Calculated properties

formula & space group & system & functional & remark & result & expt. \\
\hline
Hg2CrO4 & C2/c & - & r²SCAN+rVV10 & - & volumetric mass density 7.638 g/cc; average nearest-neighbor distance 1.811 angstrom; lattice parameter a 7.273 angstrom; cell parameter along the b axis 13.43 angstrom; c 5.269 angstrom; interaxial angle β in the conventional cell 119.1 ° & - \\
ZrSi5N8 & Pm & - & DFT (PBEsol) & - & computed smallest direct gap 2.701 eV & - \\
trigonal GaAl2N3 & P3m1, No. 156 & - & DFT (PBE) & - & B_0 187 GPa & - \\
monoclinic Ca3Co3In & Pm, No. 6 & - & DFT (PBE) & - & magnetic moment 0.33 μ_B/atom & - \\
P-Cu2WS4 & - & (001) plane strained biaxially by +3%, remaining dimensions unchanged & PBE+D3(BJ) & - & ε_s 6.4 & - \\
hexagonal ordered In0.5Ga0.5Se & P-6m2, No. 187 & - & DFT (LDA) & - & average electron effective mass 0.07 m₀ & - \\
tetragonal ZrTaCu2 & P4mm, No. 99 & - & DFT (PBEsol) & - & average DOS within approximately ±0.4 eV of the Fermi level 0.883 states/eV per atom & - \\
monoclinic TiSiO4 & P2, No. 3 & - & rigid-ion Morse (force field) & - & V/N 15.5 Å^3/atom & - \\
cubic TiPtSi & F-43m, No. 216 & - & optB88-vdW & - & shear modulus (VRH average) 65.70 GPa; VRH Young's modulus 173.9 GPa; elastic stiffness coefficient c11 222.8 GPa; elastic stiffness coefficient c12 135.4 GPa; elastic stiffness coefficient c44 86.37 GPa & - \\
MgZnPI & P3m1 & - & DFT (PBEsol) & - & V/N 27.8 Å^3/atom & - \\
orthorhombic Cu3PSb & Pmm2, No. 25 & - & WC & doubtful: it includes the strain energy of another functional's geometry & ΔE_f 0.07 eV atom⁻¹ & - \\
Ag11CuSn4 & Fmm2 & +3% biaxial strain in the (010) plane, other dimensions held & DFT (PBEsol) & - & average DOS within approximately ±0.4 eV of the Fermi level 0.265 states/eV per atom & - \\
orthorhombic PdNiSi2 & Pmc2_1, No. 26 & - & DFT (r2SCAN) & - & average DOS within approximately ±0.2 eV of the Fermi level 0.236 states/eV per atom & - \\
trigonal Ag2SnF6 & P-31m, No. 162 & - & DFT (PBE) & - & average electron effective mass 0.47 m₀ & - \\
cubic VS2 & Pa-3, No. 205 & - & DFT (PBEsol) & - & V/N 15.9 Å^3/atom & - \\
InSbSeTe2 & - & two-dimensional crystal & DFT (PBE) & without LO-TO splitting & highest optical phonon frequency at Γ 176 cm^-1 & - \\
monoclinic HfPtS4 & P2/m, No. 10 & -4.5% uniaxial strain parallel to [001] & MACE-MPA-0+D3(BJ) (machine-learned potential) & - & lowest Γ-point phonon frequency excluding acoustic modes (imaginary reported as negative) 43.66 cm^-1 & - \\
orthorhombic RbZnVF6 & Imma, No. 74 & - & PBE+U & - & ΔE_f -3.03 eV atom⁻¹ & - \\
orthorhombic YSc2InN4 & Pmm2, No. 25 & -1% (001) biaxial strain & DFT (r2SCAN) & - & average electron effective mass 0.31 m₀ & - \\
Cu2BiBr & P-6m2 & - & DFT (LDA) & - & V/N 19.1 Å^3/atom & - \\
orthorhombic MgAg & Cmcm, No. 63 & - & DFT (r2SCAN) & - & V/N 18.6 Å^3/atom & MgAg (Pm-3m): volume 17.64 Å³/atom (diffraction) \\
Pb2SrHfO6 & Fm-3m & - & SevenNet-l3i5 (machine-learned potential) & - & ΔE_f -1.67 eV atom⁻¹ & - \\
orthorhombic Si3C2 & Imm2, No. 44 & - & rev-vdW-DF2 & - & V/N 12.3 Å^3/atom & - \\
trigonal FeCo3 & P-3m1, No. 164 & P-3m1 ordered phase, 25% dissimilar pairs & DFT (r2SCAN) & - & computed E_g 0.00 eV & - \\